r2SCAN gives a ReTa2Si(001) slab (P4_2/n) a surface energy γ of 2.75 J m-2.

r2SCAN+U+rVV10 predicts that NiCo2SnO6 (Pc) has a mean atomic volume of 9.8 Å³/atom.

r2SCANh predicts that MgAl2Se4 (Pm) has a calculated E_gap of 2.27 eV.

r2SCAN+rVV10 gives Ni3Nb2P4 (P2_1/m) a heat of formation of -0.76 eV/atom.

r2SCAN gives Hf3BC2 (Cmcm) a rigidity modulus of 169 GPa and an elastic modulus of 406 GPa.

r2SCAN+U predicts that MoFe3O6 (R3) has a heat of formation of -1.75 eV/atom.

r2SCAN+rVV10 predicts that RuAuF7 (P-1) has a magnetization M of 0.00 Bohr magnetons per atom.

r2SCAN predicts that NbBiSrO5 (P2_1/c) has a mean atomic volume of 14.2 Å³/atom.

r2SCAN+rVV10 predicts that Zr5P10O28F14 (C2/m) has a calculated E_gap of 4.88 eV.

r2SCAN+U gives VLu2O5 (P2_1/m) (remark: the magnetic order is undecided) a magnetization M of 0.12 Bohr magnetons per atom.

r2SCAN gives Nb12Li7O24 (P-1) a calculated E_gap of 0.00 eV.

As measured, CaSrSi (Pnma) has a volume of 30.63 Å³/atom (diffraction). LAK gives CaSrSi (F-43m) a mean atomic volume of 33.9 Å³/atom.

a learned potential, on a structure that the potential relaxed and DFT didn't predicts that Cd2SrTe2O7 (P1) has a V_MLIP (MLIP-relaxed geometry, not DFT-relaxed) of 14.91 Å³/atom, a MLFF formation energy E_form of the MLFF-optimised structure without DFT re-optimisation of -1.598 eV/atom and a machine-learned force field energy above the hull of competing phases (MLFF-optimised geometry, not optimised by DFT) of 90 meV per atom.

r2SCAN+rVV10 predicts that Hg2PoTe (Pbam) has a compression modulus of 28 GPa.

r2SCAN+rVV10 predicts that a Mo3NaCs2O9F3(11-23) slab (R3) has a surface energy γ of 0.52 J m-2.

r2SCAN gives MoTaO (C2) a volumetric mass density of 11.06 g/cc, an energy above the lowest-energy combination of other phases of 202 meV per atom, a cohesive energy of 6.82 eV/atom and a total density of states (TDOS) at EF of 0.34 per eV per atom.

r2SCAN+rVV10 gives GaP3N6 (Pna2_1) a volumetric mass density of 3.80 g/cc, an energy above the lowest-energy combination of other phases of -21 meV per atom and a cohesive energy of 4.78 eV/atom.

r2SCAN+rVV10 gives WAl2As4 (I-4) a mean atomic volume of 23.9 Å³/atom.

In the lab, SnV3 (Pm-3n) shows a volume of 14.99 Å³/atom (diffraction). r2SCAN predicts that SnV3 (Pm-3n) has a mean atomic volume of 15.9 Å³/atom.

r2SCAN predicts that CoSr2TeSe5 (I-4m2) has a magnetization M of 0.00 Bohr magnetons per atom.

r2SCAN+rVV10 gives ScC3Bi4 (P3m1) a volumetric mass density of 8.14 g/cc, an energy above the lowest-energy combination of other phases of 104 meV per atom and a total density of states (TDOS) at EF of 0.31 per eV per atom.

HSE06 fit to orders, Monte Carlo predicts that Os2MgO6 (P4_2/mnm) (couplings: orders-hse06, transition: Néel, kelvin: 300) (remark: classical, and 1400 K with the quantum factor) has a Néel temperature from HSE06 energy mapping of 840 K.

r2SCAN+rVV10 predicts that the (100) surface of LiCdBi (Pnma) has a surface energy γ of 0.33 J m-2.

r2SCAN predicts that CaZrSe3 (P21/m) has a mean atomic volume of 28.1 Å³/atom.